DFT results

We ran hybrid DFT (HSE06) on InSnI2Br (Cm) and found that its formation energy is -0.67 eV/atom.
We ran DFT (r2SCAN) on Al3AsSb2 (P3m1) and found that its mean electron effective mass is 0.13 m_e.
When H5NI2 (Imm2) is calculated with PET-MAD-S 1.6+D3(BJ) (machine-learned potential), the volume is 19.3 Å³/atom.
We ran SevenNet-0+D3(BJ) (machine-learned potential) on KAgSnF6 (P312) and found that its bulk modulus is 24 GPa.
When zinc-blende GaN (F-43m) (at 8 GPa) is calculated with DFT (r2SCAN), the volume is 11.0 Å³/atom. In experiments on GaN (P63mc) at ambient pressure, the volume is 11.52 Å³/atom (diffraction).
We ran DFT (PBEsol) on Li2O (P42/mnm) and found that its volume is 9.4 Å³/atom. In experiments on Li2O (Fm-3m), the volume is 8.18 Å³/atom (diffraction).
When kesterite Ag2ZnGeS4 is calculated with PET-OMat-S (machine-learned potential), the mean lattice thermal conductivity at 300 K is 0.996 W/(m K), the lattice thermal conductivity across the c axis at 300 K is 1.019 W/(m K), the lattice thermal conductivity along the c axis at 300 K is 0.948 W/(m K) and the mean lattice thermal conductivity at 300 K with a single isotope of each element is 1.000 W/(m K).
When Rh3Sn (P63/mmc) is calculated with vdW-DF3-opt2 (remark: doubtful: it includes the strain energy of another functional's geometry), the formation energy is -0.24 eV/atom.
We ran DFT (PBEsol) on Mg3Ca (Pm-3m) (remark: doubtful) and found that its mean Fermi velocity is 7.207 10⁵ m/s.
We ran DFT (PBEsol) on Sr3PdAs4 (Immm) (+1.2% (001) biaxial strain) and found that its volume is 26.7 Å³/atom.
We ran DFT (PBEsol) on ordered AlAs0.5Sb0.5 (P3m1) (-1.2% (10-10) biaxial strain) and found that its lowest optical phonon at the zone centre (negative if imaginary) is 47.23 cm⁻¹, its mean lattice thermal conductivity at 300 K is 25.58 W/(m K), its lattice thermal conductivity across the c axis at 300 K is 29.04 W/(m K) and its mean lattice thermal conductivity at 300 K with a single isotope of each element is 25.89 W/(m K).
When ordered InP0.8Sb0.2 (Cm) is calculated with DFT (r2SCAN), the lowest optical phonon at the zone centre (negative if imaginary) is 43.80 cm⁻¹.
We ran HSEsol on Pd5Pt (P4/mmm) (remark: doubtful: it relaxed to a cell whose proportions differ from the given one's by over 8%) and found that its calculated band gap is 0.00 eV.
We ran hybrid DFT (HSE06) on D03 Fe3Al (-1% (001) biaxial strain) and found that its calculated band gap is 0.00 eV. As measured, unstrained Fe3Al (Fm-3m) has a band gap of 0 eV (metallic, no gap).
When ZnMoN2 (P63/mmc) is calculated with DFT (PBEsol) (remark: doubtful: the gap is so narrow that the bands may be inverted), the mean electron effective mass is 0.50 m_e.
We ran MS-PBEl on ZnSiO3 (R3c) (remark: doubtful: the cell isn't fully relaxed) and found that its volume is 8.6 Å³/atom. As measured, ZnSiO3 (C2/c) has a volume of 11.05 Å³/atom (diffraction).